Computed values

formula  symmetry  observed  functional  result
KTi2(BO3)3  P63/m  -  r²SCANh  computed smallest direct band-gap energy Eg,dir 4.55 eV; ρ_calc 2.87 g cm⁻³; energy relative to competing phases 87 meV/atom
Cu1 F4 K1  I4/mcm, tetragonal  -  HSE  computed smallest direct band-gap energy Eg,dir 3.44 eV
CsLiSO3·2H2O  Cm, monoclinic  -  HSE  computed smallest direct band-gap energy Eg,dir 6.38 eV
CaCrO4  I41/amd  density = 3.142 g/cm³ (chromatite, X-ray density from cell)  HSE  computed smallest direct band-gap energy Eg,dir 3.84 eV; ρ_calc 3.14 g cm⁻³
BaBi2O6  P63/mcm  BaBi2O6 (P-31m): optical gap = 2.6 eV (diffuse reflectance)  r²SCANh  computed smallest direct band-gap energy Eg,dir 2.95 eV; ρ_calc 6.95 g cm⁻³; energy relative to competing phases -6 meV/atom
α-quartz silicon dioxide  -  SiO2 (P42/mnm): optical gap = 8.75 eV (single crystal, 290 K, optical absorption threshold)  HSE  computed smallest direct band-gap energy Eg,dir 8.08 eV
Ba1 Mg1 Te2  P2/m, monoclinic  -  HSEsol  computed smallest direct band-gap energy Eg,dir 2.33 eV; ρ_calc 4.53 g cm⁻³; energy relative to competing phases 110 meV/atom
As1 Mn2 Te1 Tl1  I4mm, tetragonal  -  HSE  computed smallest direct band-gap energy Eg,dir 1.61 eV
magnesium antimonate (MgSb2O6)  P-31m, trigonal  MgSb2O6 (P42/mnm): band gap = 4.05 eV (powder, UV-vis diffuse reflectance); MgSb2O6 (bystromite, P42/mnm): density = 5.7 g/cm³  HSE  computed smallest direct band-gap energy Eg,dir 4.47 eV; ρ_calc 5.74 g cm⁻³; energy relative to competing phases 66 meV/atom
BaCa(CO3)2  R-3  -  HSE  computed smallest direct band-gap energy Eg,dir 6.69 eV
rubidium tetrafluoroferrate(III) (RbFeF4)  P4/mmm, tetragonal  -  HSE  computed smallest direct band-gap energy Eg,dir 4.93 eV
potassium germanium bromide (KGeBr3)  Cmc2_1, orthorhombic  -  r²SCAN+rVV10  computed smallest direct band-gap energy Eg,dir 2.62 eV